Computed values

Task: estimate the PBEsol result for CsLaPbF6 (space group P321) (P3 order with 40% unlike pairs).
Answer: mean atomic volume 17 Å³/atom

Task: estimate the PET-OMat-S (machine-learned potential) result for Au₆Ba₂GeSi (space group No. 99) (at 4 GPa).
Answer: mean atomic volume 22 Å³/atom

Task: estimate the r²SCAN result for La₃Sb₅Ti (space group No. 193) (-1% uniaxial strain along [11-20]).
Answer: mean atomic volume 28 Å³/atom

Task: estimate the SevenNet-l3i5 (machine-learned potential) result for C₃Mo₂NZr₂ (space group No. 166).
Answer: mean atomic volume 12 Å³/atom

Task: estimate the r²SCAN result for CoSe₈V₄ (space group No. 12).
Answer: mean atomic volume 19 Å³/atom

Q: What does SevenNet-0 (machine-learned potential) give for Ca2MgNi4Sn3 (space group P-4m2)?
A: The mean atomic volume is 20 Å³/atom.

Q: What does r²SCAN give for B₃ReU (space group No. 194)?
A: The mean atomic volume is 11 Å³/atom.
In the lab, it shows a volume of 11.40 Å³/atom (diffraction).

Task: estimate the PET-OMat-S+D3(BJ) (machine-learned potential) result for wurtzite InSb.
Answer: mean atomic volume 35 Å³/atom
In experiments on InSb (F-43m), the volume is 33.98 Å³/atom (diffraction).